Calculated properties

AuB4 in R-3m by PBEsol => lowest q = 0 optical phonon frequency ν_opt (minus sign if imaginary) 76.23 1/cm
magnesium nitride in P6₃/mmc, -2.25% biaxial strain in the (0001) plane, other dimensions held by HSE06 => mean distance to the closest neighbouring atom 2.037 angstrom, shortest bond length from N to its first coordination sphere 1.949 angstrom, d_max from N to its first coordination shell 2.173 angstrom
Cd₃SeTe₅Zn₃ in P3m1, at 1.5 GPa by B1WC => mean atomic volume 29.0 Å³ per atom
Mo₂TaZr in Fm3̄m by M06-SX => DOS near EF (about ±0.2 eV) 0.824 states/eV per atom, mean Fermi speed 7.804 10⁵ m/s
NbNi5 in F-43m by HSE06 => lowest q = 0 optical phonon frequency ν_opt (minus sign if imaginary) 112.3 1/cm
Sn2GeSi9 in P3m1 by HSE06 => second-order elastic constant C44 44.22 GPa, Poisson's ratio (Voigt–Reuss–Hill average) 0.232, estimated Vickers hardness (empirical correlation) 8.065 GPa, longitudinal wave velocity of the polycrystalline aggregate 6.642 km s⁻¹, transverse acoustic velocity vT in polycrystalline form 3.924 km s⁻¹, elastic-constant Debye temperature TD 458.8 K
AlTa in P6̄m2 by MACE-MPA-0 (machine-learned potential) => ΔEf -0.16 eV/atom [experiment: AlTa (phase not stated): formation enthalpy = -19.2 kcal/mol, or -0.416 eV/atom (298 K)]
AlB₂N₂P in I4̄m2 by vdW-DF3-opt1 => calculated Eg 1.06 eV
alpha-bismuth selenide, -4.5% uniaxial strain along [0001] by HSEsol => calculated Eg 0.47 eV [experiment: unstrained Bi2Se3 (quintuple-layer structure, R-3m): band gap = 0.3 eV (ARPES)]
Br₄GaHgSnTl in Cm by HSE06 => ΔEf -0.70 eV/atom
Al₄Co₃Ir in P4/mmm by r2SCAN => mean atomic volume 11.8 Å³ per atom
MnPt8 in I4/mmm, +2.25% shear strain between [100] and [001] by r2SCAN (remark: without LO-TO splitting) => ω_max(Γ) 218 1/cm
GaGeSbSe₄ in R3m, on the lattice of ScGeSbSe4 by LDA => DOS near EF (about ±0.2 eV) 0.164 states/eV per atom
chalcopyrite AgAlS2 in I-42d, +1.2% biaxial strain in the (110) plane by HSE06 => calculated Eg 3.13 eV [experiment: unstrained AgAlS2 (I-42d): band gap = 3.13 eV (single crystal, room-temperature gap)]
CuMg₂Ni in Fm3̄m by LDA => ΔEf -0.10 eV/atom
ordered Mg₀.₅Zn₀.₅Hf₀.₅Ti₀.₅N₂ in P2/m by TPSS => calculated minimum direct band gap 0.962 eV
InNaTe₂ in I4̄2d by optB88-vdW => Voigt–Reuss–Hill shear modulus 5.26 GPa, polycrystalline Young's modulus (Hill) 14.48 GPa, second-order elastic constant C11 37.92 GPa, second-order elastic constant C12 21.06 GPa, second-order elastic constant C13 20.62 GPa
B₂CaO₆Zr in R3̄c by SCAN+rVV10 => ΔEf -3.26 eV/atom
Lu₂PRu in Amm2 by BEEF-vdW => mean atomic volume 19.8 Å³ per atom
monoclinic GaTe in C2/m by rVV10 => lowest q = 0 optical phonon frequency ν_opt (minus sign if imaginary) 38.68 1/cm
Cu₂NiO₄Si in P2/m, +0.8% uniaxial strain along [001] by r2SCAN => mean atomic volume 10.0 Å³ per atom
Ge₄SeSn₂Te₅ in P3m1 by r2SCAN (remark: doubtful) => me* 0.24 m0
AuTiZr₂ in P4/mmm, +1.6% biaxial strain in the (100) plane by HSE06 => lowest q = 0 optical phonon frequency ν_opt (minus sign if imaginary) 85.59 1/cm
ZnIn2Se4 in P-42m by r2SCAN => lowest q = 0 optical phonon frequency ν_opt (minus sign if imaginary) 55.67 1/cm, isotropic average of the lattice thermal conductivity tensor at 300 K 6.359 W/m·K, lattice contribution to the thermal conductivity normal to the c axis at 300 K 6.465 W/m·K, c-axis κ_lat at 300 K 6.147 W/m·K, average κL at 300 K (isotopically pure) 6.506 W/m·K
PbCdSn2Te4 in Pmmm by optB88-vdW => ΔEf -0.34 eV/atom
FTeY in P6₃mc, on the lattice of YSeF by r2SCAN => calculated minimum direct band gap 2.012 eV
ordered Mg₀.₅Zn₀.₅Te in P4̄m2, -2.4% uniaxial strain along [001] by PBEsol+D3(BJ) => E(ε) − E(0) 1.626 meV/atom, uniaxial stress (tension positive) -0.700 GPa
niobium monoxide in Pm3̄m, +0.5% uniaxial strain along [111] by PBEsol+DMFT => largest lasting magnetic moment of any d shell in the paramagnetic regime 0.095 Bohr magnetons, maximum equal-time d-shell moment 1.582 Bohr magnetons, quasiparticle mass enhancement factor m*/mb 1.133
Li2YSbSe4 in P2/m by r²SCAN+D3(BJ)-ATM => one-third of the trace of the high-frequency dielectric tensor 8.553, long-wavelength refractive index n∞ averaged over polarisation directions 2.925
AgN₂P in I4̄2d, at 12 GPa by ωB97X => calculated Eg 8.81 eV
NaCd2GaSe4 in Pmn21 by MACE-MPA-0+D3(BJ) (machine-learned potential) => ΔEf -0.72 eV/atom
ordered AlTe₀.₂₅Se₀.₂₅S₀.₅ in R3m, at 4 GPa by r²SCAN+D3(BJ) (remark: without LO-TO splitting) => ω_max(Γ) 495 1/cm